| compound | symmetry | system | functional | volume [Å³/atom] | measured |
|---|---|---|---|---|---|
| ZrIr2Pd intermetallic | P4/mmm | - | r2SCAN+rVV10 | 15.4 | - |
| YTe (yttrium monotelluride) | P4/nmm | - | HSE06 | 28.8 | YTe (Fm-3m): volume = 28.30 Å³/atom (diffraction) |
| As1 Ca1 Mg2 P1 | P3m1 | - | LDA | 21.3 | - |
| ordered Si0.5Sn0.25Ge0.25 | Cc | - | GFN1-xTB (tight binding) | 24.6 | - |
| hexagonal molybdenum monophosphide | - | +0.8% strain applied along the [1-100] axis | HSE06 | 14.1 | unstrained MoP (P-6m2): volume = 14.35 Å³/atom (diffraction) |
| NiSi2 | Fm-3m | - | HISS | 12.7 | volume = 13.17 Å³/atom (diffraction) |
| VPt | P4/mmm | -2% uniaxial strain along [001] | optB88-vdW | 14.2 | unstrained VPt (P4/mmm): volume = 14.08 Å³/atom (diffraction) |
| magnesium titanium oxide (Mg6TiO8) | Fm-3m | +0.75% strain applied along the [001] axis | MS1 | 10.1 | - |
| As1 Ga1 In1 N1 | Pmn2_1 | - | PBEsol | 18.6 | - |
| vanadium palladium silicide (V2PdSi2) | Immm | - | MS1 | 13.6 | - |
| Ga2Al2AsSb3 | P3m1 | - | PET-OMat-S (machine-learned potential) | 28.7 | - |
| Ag3TiF7 | R3m | - | r2SCAN | 13.2 | - |
| pyrite-type silicon(IV) oxide | - | at p = 3 GPa | HSE06 | 7.2 | SiO2 (P3221) at ambient pressure: volume = 12.55 Å³/atom (diffraction) |
| W2MnCr3 intermetallic | Amm2 | - | MS1 | 12.7 | - |
| WCu4 intermetallic | I4/mmm | - | MACE-MPA-0 (machine-learned potential) | 12.8 | - |
| ordered AlP0.4As0.6 | I-4m2 | at p = 3 GPa | GFN1-xTB (tight binding) | 20.7 | - |